Formula	Space group	Case	Theory	Remark	Theoretical VBM–CBM gap [eV]	measured
Ga₂O₃ (gallium sesquioxide)	-	(100)-oriented film, about 12 Å thick, with Al for the outermost Ga	HSE06@PBE	-	4.56	-
Hf₂ZrTiS₈	#12	-	PBE+D3(BJ)	-	0.35	-
PbZnPF	P4/nmm	(100) surface, 7.9 Å film	HSE06@PBE	-	1.80	-
Mg₃ZnSi₄O₁₂	#5	-	HSE06@PBE	-	6.06	-
Pb4TeSe3	Pm-3m	-	rev-vdW-DF2	doubtful: so small a gap may close between the k-points	0.06	-
IrFe2Ni	P4/mmm	-	DFT-r2SCAN	-	0.00	-
CuPt-ordered Ga2AsSb	R3m	(11-20) surface, 10.6 Å film	DFT-PBE	-	0.46	bulk GaAs0.5Sb0.5 (alloy, F-43m): band gap = 0.81 eV
orthorhombic GeS	Pnma	sheet, 1 layer	HSE06@PBE	-	2.29	GeS (Pnma): band gap = 1.6 eV (nanostructure, 60 layers, absorption edge)
ordered Ge₁.₅Sn₁.₅N₄	#5	-	DFT-PBEsol	-	0.56	-
Cu2O	Pn-3m	(111) surface, 7.4 Å film	DFT-HSE06	-	1.88	bulk Cu2O (cuprite, Pn-3m): band gap = 2.2 eV
HfZrBr₇Cl	#1	-	HSE06@PBE	-	4.22	-
Nb2C	P-3m1	(10-10) surface, 8.1 Å film	DFT-PBEsol	-	0.00	bulk NbC0.5 (alloy, orthorhombic): band gap = 0 eV (a metal, no gap)
GaAl₂N₃	#36	-	DFT (LDA)	-	3.40	GaAl2N3 (alloy, P63mc): band gap = 4.87 eV (film, optical transmittance and reflectance)
Nb₂W₂Mo	#12	(100)-oriented surface, 19.4 Å film	DFT-PBEsol	-	0.00	-
TiVO₄	#8	-	PW91	-	0.00	-
4H-carborundum	-	-	HSEsol	-	3.07	band gap = 3.26 eV (4H, below 5 K)